First-principles data

According to a learned potential, on a structure that the potential relaxed and DFT didn't, orthorhombic LaTa8C8 (Cmmm) has an equilibrium volume V0 from ML force field relaxation only (no DFT relaxation) of 13.78 Å3/atom, a MLIP formation energy (MLIP-relaxed structure, no DFT relaxation) of -0.547 eV/atom and a MLIP energy above competing phases (MLIP-relaxed structure, no DFT relaxation) of 146 meV per atom.

Experiment gives OsSi (P213) a formation enthalpy of -65.2 kJ/mol (298 K). Experiment gives OsSi (P213) a volume of 13.22 Å³/atom (diffraction). According to a learned potential, on a structure that the potential relaxed and DFT didn't, OsSi (Pm-3m) has an equilibrium volume V0 from ML force field relaxation only (no DFT relaxation) of 12.59 Å3/atom, a MLIP formation energy (MLIP-relaxed structure, no DFT relaxation) of -0.308 eV/atom and a MLIP energy above competing phases (MLIP-relaxed structure, no DFT relaxation) of 35 meV per atom.

According to a learned potential, on a structure that the potential relaxed and DFT didn't, hexagonal Zr2CI (P63/mmc) has an equilibrium volume V0 from ML force field relaxation only (no DFT relaxation) of 18.52 Å3/atom, a MLIP formation energy (MLIP-relaxed structure, no DFT relaxation) of -0.806 eV/atom and a MLIP energy above competing phases (MLIP-relaxed structure, no DFT relaxation) of 152 meV per atom.

According to a learned potential, on a structure that the potential relaxed and DFT didn't, monoclinic TiRe8Si (Pm) has an equilibrium volume V0 from ML force field relaxation only (no DFT relaxation) of 14.58 Å3/atom, a MLIP formation energy (MLIP-relaxed structure, no DFT relaxation) of -0.079 eV/atom and a MLIP energy above competing phases (MLIP-relaxed structure, no DFT relaxation) of 133 meV per atom.

At the a learned potential, on a structure that the potential relaxed and DFT didn't level, tetragonal Ba3Y2O5 (I4/mmm) shows an equilibrium volume V0 from ML force field relaxation only (no DFT relaxation) of 22.82 Å3/atom, a MLIP formation energy (MLIP-relaxed structure, no DFT relaxation) of -3.101 eV/atom and a MLIP energy above competing phases (MLIP-relaxed structure, no DFT relaxation) of 70 meV per atom.

According to a learned potential, on a structure that the potential relaxed and DFT didn't, orthorhombic Hf6Ge11 (Amm2) has an equilibrium volume V0 from ML force field relaxation only (no DFT relaxation) of 18.27 Å3/atom, a MLIP formation energy (MLIP-relaxed structure, no DFT relaxation) of -0.493 eV/atom and a MLIP energy above competing phases (MLIP-relaxed structure, no DFT relaxation) of 68 meV per atom.

According to a learned potential, on a structure that the potential relaxed and DFT didn't, tetragonal Ti2Ir2Au2Al (I4/mmm) has an equilibrium volume V0 from ML force field relaxation only (no DFT relaxation) of 15.11 Å3/atom, a MLIP formation energy (MLIP-relaxed structure, no DFT relaxation) of -0.699 eV/atom and a MLIP energy above competing phases (MLIP-relaxed structure, no DFT relaxation) of 68 meV per atom.

At the a learned potential, on a structure that the potential relaxed and DFT didn't level, Ti7Mo2N10 (P63mc) shows an equilibrium volume V0 from ML force field relaxation only (no DFT relaxation) of 9.76 Å3/atom, a MLIP formation energy (MLIP-relaxed structure, no DFT relaxation) of -1.286 eV/atom and a MLIP energy above competing phases (MLIP-relaxed structure, no DFT relaxation) of 151 meV per atom.

According to a learned potential, on a structure that the potential relaxed and DFT didn't, tetragonal SrLa2Ni2B2ON2 (I4/mmm) has an equilibrium volume V0 from ML force field relaxation only (no DFT relaxation) of 13.81 Å3/atom, a MLIP formation energy (MLIP-relaxed structure, no DFT relaxation) of -1.378 eV/atom and a MLIP energy above competing phases (MLIP-relaxed structure, no DFT relaxation) of 32 meV per atom.

According to a learned potential, on a structure that the potential relaxed and DFT didn't, cubic Na2Pd6Si (Fm-3m) has an equilibrium volume V0 from ML force field relaxation only (no DFT relaxation) of 16.34 Å3/atom, a MLIP formation energy (MLIP-relaxed structure, no DFT relaxation) of -0.284 eV/atom and a MLIP energy above competing phases (MLIP-relaxed structure, no DFT relaxation) of 56 meV per atom.

According to a learned potential, on a structure that the potential relaxed and DFT didn't, trigonal Ti2AgN (P-3m1) has an equilibrium volume V0 from ML force field relaxation only (no DFT relaxation) of 13.45 Å3/atom, a MLIP formation energy (MLIP-relaxed structure, no DFT relaxation) of -0.943 eV/atom and a MLIP energy above competing phases (MLIP-relaxed structure, no DFT relaxation) of 58 meV per atom.

According to a learned potential, on a structure that the potential relaxed and DFT didn't, monoclinic KPt5Si3 (C2) has an equilibrium volume V0 from ML force field relaxation only (no DFT relaxation) of 18.55 Å3/atom, a MLIP formation energy (MLIP-relaxed structure, no DFT relaxation) of -0.288 eV/atom and a MLIP energy above competing phases (MLIP-relaxed structure, no DFT relaxation) of 316 meV per atom.

According to a learned potential, on a structure that the potential relaxed and DFT didn't, tetragonal ZnAu2SiTe4 (I-42m) has an equilibrium volume V0 from ML force field relaxation only (no DFT relaxation) of 28.38 Å3/atom, a MLIP formation energy (MLIP-relaxed structure, no DFT relaxation) of -0.085 eV/atom and a MLIP energy above competing phases (MLIP-relaxed structure, no DFT relaxation) of 104 meV per atom.

According to a learned potential, on a structure that the potential relaxed and DFT didn't, KAl11O18H2 (R-3m) has an equilibrium volume V0 from ML force field relaxation only (no DFT relaxation) of 9.74 Å3/atom, a MLIP formation energy (MLIP-relaxed structure, no DFT relaxation) of -3.196 eV/atom and a MLIP energy above competing phases (MLIP-relaxed structure, no DFT relaxation) of 19 meV per atom.

At the a learned potential, on a structure that the potential relaxed and DFT didn't level, tetragonal NaSc2O2 (I4/mmm) shows an equilibrium volume V0 from ML force field relaxation only (no DFT relaxation) of 21.15 Å3/atom, a MLIP formation energy (MLIP-relaxed structure, no DFT relaxation) of -2.365 eV/atom and a MLIP energy above competing phases (MLIP-relaxed structure, no DFT relaxation) of 282 meV per atom.

According to a learned potential, on a structure that the potential relaxed and DFT didn't, Zr2CoB3 (R-3) has an equilibrium volume V0 from ML force field relaxation only (no DFT relaxation) of 11.40 Å3/atom, a MLIP formation energy (MLIP-relaxed structure, no DFT relaxation) of -0.694 eV/atom and a MLIP energy above competing phases (MLIP-relaxed structure, no DFT relaxation) of 191 meV per atom.

At the a learned potential, on a structure that the potential relaxed and DFT didn't level, Sr3TaF11 (P21/c) shows an equilibrium volume V0 from ML force field relaxation only (no DFT relaxation) of 13.91 Å3/atom, a MLIP formation energy (MLIP-relaxed structure, no DFT relaxation) of -3.927 eV/atom and a MLIP energy above competing phases (MLIP-relaxed structure, no DFT relaxation) of 27 meV per atom.

According to a learned potential, on a structure that the potential relaxed and DFT didn't, tetragonal Mg4VO4N (I4/mmm) has an equilibrium volume V0 from ML force field relaxation only (no DFT relaxation) of 9.16 Å3/atom, a MLIP formation energy (MLIP-relaxed structure, no DFT relaxation) of -2.627 eV/atom and a MLIP energy above competing phases (MLIP-relaxed structure, no DFT relaxation) of 111 meV per atom.

According to a learned potential, on a structure that the potential relaxed and DFT didn't, tetragonal Cu4Mg4NiO9 (I4/mmm) has an equilibrium volume V0 from ML force field relaxation only (no DFT relaxation) of 9.28 Å3/atom, a MLIP formation energy (MLIP-relaxed structure, no DFT relaxation) of -1.783 eV/atom and a MLIP energy above competing phases (MLIP-relaxed structure, no DFT relaxation) of 88 meV per atom.

According to a learned potential, on a structure that the potential relaxed and DFT didn't, trigonal In20Hf3N24 (P31m) has an equilibrium volume V0 from ML force field relaxation only (no DFT relaxation) of 15.60 Å3/atom, a MLIP formation energy (MLIP-relaxed structure, no DFT relaxation) of -0.214 eV/atom and a MLIP energy above competing phases (MLIP-relaxed structure, no DFT relaxation) of 83 meV per atom.

According to a learned potential, on a structure that the potential relaxed and DFT didn't, monoclinic ScTa40Sb8Se8 (C2) has an equilibrium volume V0 from ML force field relaxation only (no DFT relaxation) of 20.18 Å3/atom, a MLIP formation energy (MLIP-relaxed structure, no DFT relaxation) of -0.299 eV/atom and a MLIP energy above competing phases (MLIP-relaxed structure, no DFT relaxation) of 91 meV per atom.

According to a learned potential, on a structure that the potential relaxed and DFT didn't, Sr4IrH12 (Im-3m) has an equilibrium volume V0 from ML force field relaxation only (no DFT relaxation) of 12.10 Å3/atom, a MLIP formation energy (MLIP-relaxed structure, no DFT relaxation) of -0.400 eV/atom and a MLIP energy above competing phases (MLIP-relaxed structure, no DFT relaxation) of 189 meV per atom.

According to a learned potential, on a structure that the potential relaxed and DFT didn't, orthorhombic Ba3LaAl8 (Pmma) has an equilibrium volume V0 from ML force field relaxation only (no DFT relaxation) of 25.78 Å3/atom, a MLIP formation energy (MLIP-relaxed structure, no DFT relaxation) of -0.340 eV/atom and a MLIP energy above competing phases (MLIP-relaxed structure, no DFT relaxation) of 28 meV per atom.

At the a learned potential, on a structure that the potential relaxed and DFT didn't level, tetragonal Nb8SbS (P4mm) shows an equilibrium volume V0 from ML force field relaxation only (no DFT relaxation) of 18.10 Å3/atom, a MLIP formation energy (MLIP-relaxed structure, no DFT relaxation) of -0.287 eV/atom and a MLIP energy above competing phases (MLIP-relaxed structure, no DFT relaxation) of 116 meV per atom.

According to a learned potential, on a structure that the potential relaxed and DFT didn't, cubic Au4HgSb12 (Im-3) has an equilibrium volume V0 from ML force field relaxation only (no DFT relaxation) of 26.62 Å3/atom, a MLIP formation energy (MLIP-relaxed structure, no DFT relaxation) of 0.026 eV/atom and a MLIP energy above competing phases (MLIP-relaxed structure, no DFT relaxation) of 61 meV per atom.

Measurements on Bi2O3 (P-421c) find a volume of 16.91 Å³/atom (diffraction). Measurements on Bi2O3 (P21/c) find a formation enthalpy of -576 kJ/mol (298 K). According to a learned potential, on a structure that the potential relaxed and DFT didn't, cubic Bi2O3 (P23) has an equilibrium volume V0 from ML force field relaxation only (no DFT relaxation) of 17.27 Å3/atom, a MLIP formation energy (MLIP-relaxed structure, no DFT relaxation) of -1.132 eV/atom and a MLIP energy above competing phases (MLIP-relaxed structure, no DFT relaxation) of 50 meV per atom.

When PtSi (Pnma) is measured, the volume is 14.95 Å³/atom (diffraction) and the formation enthalpy is -120 kJ/mol (298.15 K). According to a learned potential, on a structure that the potential relaxed and DFT didn't, tetragonal PtSi (I4/mcm) has an equilibrium volume V0 from ML force field relaxation only (no DFT relaxation) of 19.51 Å3/atom, a MLIP formation energy (MLIP-relaxed structure, no DFT relaxation) of -0.295 eV/atom and a MLIP energy above competing phases (MLIP-relaxed structure, no DFT relaxation) of 353 meV per atom.

According to a learned potential, on a structure that the potential relaxed and DFT didn't, Ti8O7 (P1) has an equilibrium volume V0 from ML force field relaxation only (no DFT relaxation) of 11.66 Å3/atom, a MLIP formation energy (MLIP-relaxed structure, no DFT relaxation) of -2.373 eV/atom and a MLIP energy above competing phases (MLIP-relaxed structure, no DFT relaxation) of 227 meV per atom.

At the a learned potential, on a structure that the potential relaxed and DFT didn't level, trigonal HfNb4Hg5N4 (P-3m1) shows an equilibrium volume V0 from ML force field relaxation only (no DFT relaxation) of 15.29 Å3/atom, a MLIP formation energy (MLIP-relaxed structure, no DFT relaxation) of -0.731 eV/atom and a MLIP energy above competing phases (MLIP-relaxed structure, no DFT relaxation) of 125 meV per atom.

At the a learned potential, on a structure that the potential relaxed and DFT didn't level, cubic Zr3N4 (I-43d) shows an equilibrium volume V0 from ML force field relaxation only (no DFT relaxation) of 10.84 Å3/atom, a MLIP formation energy (MLIP-relaxed structure, no DFT relaxation) of -1.676 eV/atom and a MLIP energy above competing phases (MLIP-relaxed structure, no DFT relaxation) of 17 meV per atom.

At the a learned potential, on a structure that the potential relaxed and DFT didn't level, triclinic La2Zr5O13 (P1) shows an equilibrium volume V0 from ML force field relaxation only (no DFT relaxation) of 12.54 Å3/atom, a MLIP formation energy (MLIP-relaxed structure, no DFT relaxation) of -3.799 eV/atom and a MLIP energy above competing phases (MLIP-relaxed structure, no DFT relaxation) of 46 meV per atom.

At the a learned potential, on a structure that the potential relaxed and DFT didn't level, tetragonal Ba3Ca2Sc4NbO13 (P4/mmm) shows an equilibrium volume V0 from ML force field relaxation only (no DFT relaxation) of 13.88 Å3/atom, a MLIP formation energy (MLIP-relaxed structure, no DFT relaxation) of -3.457 eV/atom and a MLIP energy above competing phases (MLIP-relaxed structure, no DFT relaxation) of 93 meV per atom.